Simulation summary

MACE-MPA-0 (machine-learned potential) run on Ru2IrNi (Pmm2) finished: average volume per atom = 13.5 A^3/atom
r2SCAN meta-GGA run on LaY3Ag2 (#123) finished: average volume per atom = 27.8 A^3/atom
DFT (PBEsol) run on HfFeIrZn (#216) finished: average volume per atom = 14.3 A^3/atom
HSE06+D3(BJ) run on Al4S4TeSe (Cm) finished: average volume per atom = 21.0 A^3/atom
r2SCAN+SOC run on LaNiO3 (#74) finished: average volume per atom = 11.1 A^3/atom [experiment: LaNiO3 (R-3c): volume 11.25 Å³/atom (diffraction)]
r2SCAN0 run on Mg2Zn2S3Te (P3m1), at 2 GPa finished: average volume per atom = 22.6 A^3/atom
HSE06 hybrid DFT run on In2Al2NAs3 (#156) finished: average volume per atom = 22.2 A^3/atom
N12 run on ZrTa2Ru6In3 (#65) finished: average volume per atom = 16.1 A^3/atom